First-principles data

We ran r2SCAN on Ca<sub>3</sub>SnI<sub>8</sub> (calcium tin iodide) [P3m1] (remark: doubtful: it includes the strain energy of another functional's geometry) and found that its formation energy is -1.68 eV per atom. When Mo<sub>2</sub>Fe<sub>21</sub>C<sub>6</sub> (molybdenum iron carbide) [Fm-3m] is calculated with PBE, the formation energy is 0.01 eV per atom. In the lab, AgInTe2 (I-42d) shows a formation enthalpy of -115 kJ/mol, or -0.298 eV per atom (at 298 K, by electromotive force measurements). We ran r2SCAN on chalcopyrite silver indium telluride (remark: doubtful: it includes the strain energy of another functional's geometry) and found that its formation energy is -0.37 eV per atom. We ran PW91 on intermetallic NbMoAl<sub>10</sub> [R-3] (remark: doubtful: it includes the strain energy of another functional's geometry) and found that its formation energy is -0.25 eV per atom. We ran PBEsol on Cu<sub>2</sub>CdSnO<sub>4</sub> (copper cadmium tin oxide) [I4mm] and found that its formation energy is -0.78 eV per atom. When Sn<sub>2</sub>SeTe<sub>3</sub> [P3m1] is calculated with LAK (remark: doubtful: it includes the strain energy of another functional's geometry), the formation energy is 0.11 eV per atom. We ran PBE on GeAs<sub>2</sub>S<sub>2</sub>Te<sub>2</sub> [I-4m2] and found that its formation energy is 0.13 eV per atom. When NbSnS<sub>4</sub> (niobium tin sulfide) [P-6m2] is calculated with rev-vdW-DF2, the formation energy is -0.69 eV per atom. We ran PBE+U on Sr<sub>6</sub>Y<sub>2</sub>Fe<sub>4</sub>O<sub>15</sub> (strontium yttrium iron oxide) [C2] and found that its formation energy is -2.80 eV per atom. We ran PBEsol on ZrV<sub>2</sub>IrSi<sub>4</sub> (zirconium vanadium iridium silicide) [Pm] and found that its formation energy is -0.51 eV per atom. We ran r2SCAN on hexagonal antiperovskite SbBa<sub>3</sub>N and found that its formation energy is -1.11 eV per atom. When CsCeO<sub>2</sub> (cesium cerium oxide) [P4/mmm] is calculated with LDA, the formation energy is -2.57 eV per atom.